K3ClI2 (C2/m), neutral Cl vacancy, under +2.4% of biaxial strain in the (11-20) plane (on the ordered crystal's own axes), 24-atom cell; DFT-LDA; theoretical widest band gap in the vicinity of the Fermi level: 2.553 eV; theoretical HOMO-LUMO gap: 0.000 eV
AsGa$_{2}$In$_{2}$N$_{3}$ (Pm); DFT (PBEsol); average volume per atom: 15.7 Å^3/atom
L12 NiPd$_{3}$; r2SCAN meta-GGA; average DOS within approximately ±0.4 eV of the Fermi level: 1.214 states/eV per atom; spin polarization near E$_{F}$: -59.03 %; largest on-site spin moment: 1.071 μB
GaAl2AsSb2 (Imm2), (010) surface, 19.1 Å film; r2SCAN meta-GGA; theoretical smallest direct gap: 0.980 eV
Br$_{4}$MgZn (C2/m), free-standing 2D crystal, 2 layers thick; PBE+D3(BJ); E$_{vac}$ − E$_{CBM}$: 3.64 eV
BiNbO$_{4}$ (P2/c), molybdenum atom occupying a niobium lattice site ($\mathrm{Mo_{Nb}}$), sublattice concentration 1/4; HSE06@PBE; theoretical widest band gap in the vicinity of the Fermi level: 1.330 eV; theoretical HOMO-LUMO gap: 1.243 eV; net spin magnetization integrated over the cell: 1 μB; largest on-site spin moment: 0.730 μB [measured: undoped BiNbO4 (Pnna): band gap 3.08 eV (powder, diffuse reflectance)]
C$_{3}$GeSi$_{3}$Sn (P3m1); PET-OMat-S (machine-learned potential); Voigt–Reuss–Hill shear modulus: 80.86 GPa; E$_{Hill}$: 201.0 GPa; single-crystal elastic constant C11: 221.2 GPa; single-crystal elastic constant C12: 68.93 GPa; single-crystal elastic constant C13: 75.98 GPa; single-crystal elastic constant C33: 300.8 GPa
PbSiGe2 (Pmn21); DFT (PBE); average DOS within approximately ±0.4 eV of the Fermi level: 0.138 states/eV per atom
BN (Fmm2), free-standing 2D crystal, 1-layer; GLLB-SC; theoretical smallest direct gap: 7.890 eV [measured: BN (hexagonal (layered), P63/mmc): smallest direct gap 6.42 eV (film, 300 K, photocurrent excitation spectroscopy)]
MgW (Cmmm), silver atom occupying a magnesium lattice site ($\mathrm{Ag_{Mg}}$), -1% (010) epitaxial strain, dopant fraction 1/18; DFT (PBEsol); energy of substitution: -0.06 eV
CMoNTa (P$\bar{6}$m2), oxygen atom occupying a nitrogen lattice site ($\mathrm{O_{N}}$), sublattice concentration 1/8; DFT (PBEsol); energy of substitution: -1.30 eV
S$_{3}$Sc$_{4}$SeTe$_{2}$, free-standing 2D crystal; r2SCAN meta-GGA (remark: doubtful: it includes the strain energy of another functional's geometry); ΔE$_{f}$: -1.67 eV/atom
GeSb$_{2}$Te$_{4}$ (R3m); rev-vdW-DF2; a: 4.282 Å; c: 41.19 Å
Hf3ZrSe8 (C2/m); r2SCAN+D3(BJ); a: 12.38 Å; unit-cell edge length b: 7.511 Å; c: 6.500 Å; calculated density: 6.912 g/cm³; mean nearest-neighbour distance: 2.664 Å; conventional unit-cell parameter β: 90.01 degrees
Si$_{3}$Ti$_{2}$Zr$_{3}$ (P6$_{3}$/mcm), tungsten atom occupying a titanium lattice site ($\mathrm{W_{Ti}}$), sublattice concentration 1/8; DFT (PBEsol); average DOS within approximately ±0.4 eV of the Fermi level: 0.573 states/eV per atom
BiLiO$_{3}$ (R$\bar{3}$c), (11$\bar{2}$0)-oriented surface, 8.1 Å thick; DFT (PBEsol); theoretical VBM–CBM gap: 0.27 eV [measured: bulk BiLiO3 (Pccn): optical gap 1.8 eV (diffuse reflectance)]